K4BeAsP in R3m was studied in r2SCAN meta-GGA, where its mass per unit volume equals 1.934 g/cm^3, its ⟨d_NN⟩ equals 2.767 Å, its cell parameter a equals 5.625 Å, its unit-cell parameter c equals 25.51 Å and its average Be-site bond length (2 nearest neighbors) equals 2.026 Å.

Within rev-vdW-DF2, Pt2ZrS3Te3 in P3m1 is found to have a ΔE_f of -0.65 eV per atom.

Cu3Ti2 in No. 139 (biaxial ε_∥ = -0.5%, (001) plane) was studied in r2SCAN meta-GGA, where its N(E) within ~0.2 eV of E_F equals 0.537 states/eV per atom, its near-E_F spin polarization equals -19.11 % and its largest on-site spin moment equals 0.523 μ_B.

In4NAs3 in No. 25 was studied in vdW-DF3-opt2, where its N(E) within ~0.2 eV of E_F equals 0.050 states/eV per atom.

Ga2Ag2Y in No. 139 was studied in r2SCAN meta-GGA, where its volume per atom equals 19.9 Å3/atom.

Within HSE06 hybrid DFT, Ta3Tl2S6 in R32 is found to have a ΔE_f of -1.09 eV per atom.

Within SevenNet-l3i5 (machine-learned potential), Al8Ga4PtPdY2 in No. 139 is found to have a ΔE_f of -0.60 eV per atom.

Nb5Pd in Cmmm was studied in SevenNet-0 (machine-learned potential) (remark: without LO-TO splitting), where its top zone-centre optical mode equals 167 cm^-1.

Within MACE-MPA-0 (machine-learned potential), Bi2Ag3KRb2 in No. 166 is found to have a volume per atom of 35.5 Å3/atom.

Within DD-RSH-CAM, 2H-WS2 in No. 194 (applied [11-20]–[1-100] shear of +3.6%) is found to have a computed energy band gap of 1.70 eV. Measurements on unstrained WS2 (2H, P63/mmc) find a band gap of 1.35 eV.

Within HSE06 hybrid DFT, CsNa2Bi in Pmmn (remark: doubtful) is found to have a computed minimum direct band gap of 0.512 eV.

InSc3O in No. 221 (uniaxial strain ε = +1.5% along [111]) was studied in DFT (PBEsol), where its volume per atom equals 17.1 Å3/atom.

Within PET-MAD-S 1.6 (machine-learned potential), Y4Rh3Pt in P4/mmm is found to have a frequency of the lowest Γ-point optical mode (negative values denote imaginary frequencies) of 72.22 cm^-1.

Within HSE06 hybrid DFT, AlFeRu2 in No. 225 (biaxial ε_∥ = -0.8%, (110) plane) (remark: not the ground state) is found to have a N(E) within ~0.2 eV of E_F of 0.535 states/eV per atom, a near-E_F spin polarization of 69.47 % and a largest on-site spin moment of 3.376 μ_B.

Cd2GaFe5 in No. 123 (at the lattice parameters of Fe5GaAl2) was studied in PBEsol+DMFT, where its largest local d moment surviving at long times in the paramagnet equals 2.281 μ_B and its instantaneous d-shell moment (maximum over sites) equals 2.554 μ_B.

Within r2SCAN meta-GGA, ZnMgPb2Te4 in No. 47 is found to have a ΔE_f of -0.44 eV per atom.